Computed values

* vanadium disulfide [P42/mnm]: LDA (remark: doubtful: it includes the strain energy of another functional's geometry) formation energy -1.0 eV/atom
* stishovite (silica): MACE-MPA-0 (machine-learned potential) formation energy -2.8 eV/atom [observed: formation enthalpy = -874.4 kJ/mol (stishovite, 298 K)]
* Mg2O5Zn3 [R3m]: r2SCAN (remark: doubtful: it includes the strain energy of another functional's geometry) formation energy -2.1 eV/atom
* Ga2InP3 [P3m1]: PBEsol+D3(BJ) formation energy -0.3 eV/atom
* I5Zr [Cmcm]: PBE+D3(BJ) formation energy -1.0 eV/atom
* InGaAl2O6 [Pm]: RPBE (remark: doubtful: it includes the strain energy of another functional's geometry) formation energy -2.0 eV/atom
* copper antimony disulfide [R3m]: LDA formation energy -0.1 eV/atom [observed: CuSbS2 (Pnma): formation enthalpy = -127 kJ/mol (at 298 K, by electromotive force measurements)]
* aluminum tantalate [P2/c]: PBEsol formation energy -3.0 eV/atom
* monoclinic lanthanum tantalate: SevenNet-0 (machine-learned potential) formation energy -3.3 eV/atom
* Si8Ti3W [Amm2]: SevenNet-0 (machine-learned potential) formation energy -0.5 eV/atom
* AsBrHg2 [P3m1]: PBEsol (remark: doubtful: it includes the strain energy of another functional's geometry) formation energy -0.1 eV/atom
* Al4PAs3 [R3m]: optB88-vdW (remark: doubtful: it includes the strain energy of another functional's geometry) formation energy -0.6 eV/atom